{"compound": "Cr₄AlCuS₈", "space_group": "No. 216", "system": "biaxial ε∥ = +2%, (111) plane", "experiment": "unstrained Cr4AlCuS8 (F-43m): ordered moment = 2.2 μB (for Cr, 2 K, powder neutron diffraction)", "method": "rSCAN", "maximum local spin moment [Bohr magnetons]": 2.809}
{"compound": "Ga₂CuAuO₄", "space_group": "No. 187", "system": "pressure: 9 GPa", "method": "r2SCAN", "atomic volume [A^3/atom]": 11}
{"compound": "Ga2AlN2P", "space_group": "P3m1", "method": "MACE-MPA-0 (machine-learned potential)", "C44 [GPa]": 52.50, "ν (Hill average)": 0.275, "hardness (Vickers, empirical estimate) [GPa]": 8.538, "polycrystalline P-wave velocity [km/s]": 6.369, "speed of sound (shear waves, polycrystal) [km/s]": 3.549, "Debye temperature (elastic) [K]": 489.4}
{"compound": "Nb₂TaHfN₄", "space_group": "No. 10", "method": "RPBE", "near-Fermi-level density of states (DOS, window half-width ≈ 0.2 eV) [states/eV per atom]": 0.397}
{"compound": "FeAlO3", "space_group": "R32", "method": "PBEsol", "remark": "not the ground state", "near-Fermi-level density of states (DOS, window half-width ≈ 0.2 eV) [states/eV per atom]": 0.597, "spin polarization P close to the Fermi level [%]": -5.87, "maximum local spin moment [Bohr magnetons]": 3.524}
{"compound": "Sc2ZnSiO6", "space_group": "P21/c", "method": "PBEsol", "distance from oxygen to the closest atom in its first coordination shell [Å]": 1.770, "maximum distance from O to its first-shell neighbors [Å]": 1.815}
{"compound": "ZnMg₅O₆", "space_group": "No. 65", "method": "r2SCAN", "formation energy from the elements [eV atom⁻¹]": -2.8}
{"compound": "NbZrHfS₆", "space_group": "No. 156", "system": "biaxial ε∥ = -2.4%, (0001) plane", "method": "PBE+D3(BJ)", "lattice parameter a [Å]": 3.436, "lattice parameter c [Å]": 17.29, "volumetric mass density [g/cm³]": 5.214, "avg. NN distance rNN [Å]": 2.503, "distance from sulfur to the closest atom in its first coordination shell [Å]": 2.487, "maximum distance from S to its first-shell neighbors [Å]": 2.521}
{"compound": "AuCu2Sn3", "space_group": "Cm", "system": "+1.5% biaxial strain in the (001) plane", "method": "r²SCAN+D3(BJ)", "near-Fermi-level density of states (DOS, window half-width ≈ 0.4 eV) [states/eV per atom]": 0.343, "elastic strain energy [meV atom⁻¹]": 3.647, "mean in-plane normal stress in the tension-positive convention [GPa]": 2.007}
{"compound": "TiO", "space_group": "No. 194", "method": "PBEsol", "calculated electronic band gap [eV]": 0.0}
{"compound": "orthorhombic MgSiN2", "space_group": "Pna21", "system": "+1% biaxial strain in the (010) plane", "method": "PET-OMat-S (machine-learned potential)", "atomic volume [A^3/atom]": 11}
{"compound": "BiSc₂SbSe₄Te₂", "system": "sheet, in-plane εxx = εyy = -2%", "method": "WC", "hole effective mass mh* harmonically averaged over directions [mₑ]": 0.399}
{"compound": "PdZrSi₂", "space_group": "No. 31", "method": "PBE", "near-Fermi-level density of states (DOS, window half-width ≈ 0.2 eV) [states/eV per atom]": 0.285}
{"compound": "Pb₂KCl₅", "space_group": "No. 140", "system": "pressure: 3 GPa", "experiment": "Pb2KCl5 (P21/c) at ambient pressure: volume = 27.44 Å³/atom (diffraction)", "method": "PBEsol", "atomic volume [A^3/atom]": 24}
{"compound": "antifluorite Li2Te", "space_group": "Fm-3m", "system": "+2.25% uniaxial strain along [001]", "method": "PET-MAD-S 1.6 (machine-learned potential)", "remark": "without LO-TO splitting", "maximum zone-center phonon frequency (no LO-TO splitting) [cm^-1]": 290}
{"compound": "BiVLi₂O₆", "space_group": "No. 146", "method": "PBEsol", "remark": "doubtful", "CBM effective mass [mₑ]": 0.64}
{"compound": "tetragonal MgF₂", "experiment": "band gap = 12.4 eV (reflectance)", "method": "PBE+D3", "calculated electronic band gap [eV]": 6.7}
{"compound": "ReTiNb₂", "space_group": "No. 10", "method": "PBEsol", "average distance from the Ti site to its 8 nearest neighbors [Å]": 2.772}
{"compound": "Cu2Cd3P10", "space_group": "R3m", "system": "-1% uniaxial strain along [1-100]", "method": "WC", "remark": "doubtful", "CBM effective mass [mₑ]": 0.23}
{"compound": "NiTiSi₂", "space_group": "No. 123", "system": "biaxial ε∥ = +2%, (001) plane", "method": "PET-OMat-S (machine-learned potential)", "atomic volume [A^3/atom]": 13}
{"compound": "ZrSeTe", "system": "sheet, with the lattice vectors of MoSeTe", "method": "LDA", "work function [eV]": 4.9}
{"compound": "VZr", "space_group": "No. 65", "method": "WC", "remark": "not the ground state", "net magnetization [Bohr magnetons per atom]": 0.5}
{"compound": "GeTa₂C₂Sn", "space_group": "No. 156", "system": "biaxial ε∥ = -0.5%, (0001) plane", "method": "LDA", "near-Fermi-level density of states (DOS, window half-width ≈ 0.2 eV) [states/eV per atom]": 0.520, "elastic strain energy [meV atom⁻¹]": 0.649, "mean in-plane normal stress in the tension-positive convention [GPa]": -1.211}
{"compound": "Ti₃Zr₂HfN₆", "space_group": "No. 8", "system": "(001) biaxial strain, ε∥ = +3%, ε⊥ = 0", "method": "MACE-MPA-0 (machine-learned potential)", "elastic strain energy [meV atom⁻¹]": 34.14, "mean in-plane normal stress in the tension-positive convention [GPa]": 15.60}
{"compound": "In2B2N3As", "space_group": "P-6m2", "method": "rev-vdW-DF2", "volumetric mass density [g/cm³]": 5.658, "avg. NN distance rNN [Å]": 1.872, "lattice parameter a [Å]": 3.548, "lattice parameter c [Å]": 9.915, "average distance from the In site to its 3 nearest neighbors [Å]": 2.099}
{"compound": "SnBi2Sb2Te7", "space_group": "P3m1", "system": "+2.4% biaxial strain in the (0001) plane, other dimensions held", "method": "LDA", "remark": "doubtful: the gap is so narrow that the bands may be crossed or inverted", "calculated electronic band gap [eV]": 0.1}
{"compound": "Sn₂SiGeO₈", "space_group": "No. 47", "method": "MACE-MPA-0 (machine-learned potential)", "bulk modulus B [GPa]": 193}
{"compound": "InAl5Sb6", "space_group": "C222", "system": "+3.6% uniaxial strain along [100], other dimensions held", "method": "HSE06@PBE", "calculated electronic band gap [eV]": 1.5}
{"compound": "SnNiCuAg", "space_group": "No. 216", "method": "PBEsol", "atomic volume [A^3/atom]": 15}
{"compound": "BaZrO2Se", "space_group": "P4/mmm", "system": "at 10 GPa", "method": "PBEsol", "atomic volume [A^3/atom]": 18}
{"compound": "RuO₄", "space_group": "No. 15", "method": "rev-vdW-DF2", "remark": "doubtful", "hole effective mass mh* harmonically averaged over directions [mₑ]": 4.448}
{"compound": "CaGa2S4", "space_group": "Cccm", "system": "-0.75% uniaxial strain along [100]", "experiment": "unstrained CaGa2S4 (P21/c): volume = 22.55 Å³/atom (270 K, diffraction)", "method": "PBEsol", "atomic volume [A^3/atom]": 21}